| Compound | Space group | measured | Method | Bulk modulus K [GPa] |
|---|---|---|---|---|
| CuFe<sub>4</sub>AlS<sub>8</sub> | R3m | - | DFT (r2SCAN) | 78 |
| LaO₆SbSn | P312 | - | DFT (r2SCAN) | 140 |
| Zr<sub>4</sub>C<sub>3</sub>Cl<sub>2</sub> | P-3m1 | - | DFT (r2SCAN) | 59 |
| BiSnTe | P-3m1 | - | DFT (r2SCAN) | 42 |
| Li5SiSb4 | C2/m | - | DFT (r2SCAN) | 36 |
| ScCm<sub>7</sub>Mo<sub>6</sub>O<sub>30</sub> | P1 | - | r2SCAN+U | 96 |
| Ag2Ga2Te3Se | C2 | - | r2SCAN+rVV10 | 51 |
| HfNbONS<sub>2</sub> | P2<sub>1</sub> | - | r2SCAN+rVV10 | 165 |
| iron mononitride (FeN) | F-43m | FeN (P63/mmc): bulk modulus = 198 GPa (synchrotron powder XRD in a diamond anvil cell) | DFT (r2SCAN) | 168 |
| Sn3SbO8 | Immm | - | DFT (r2SCAN) | 195 |
| Cu2Zn3(AsO4)3 | C2/c | - | r2SCAN+U | 128 |
| ZnCoRhO<sub>4</sub> | P4<sub>1</sub>22 | - | DFT (r2SCAN) | 213 |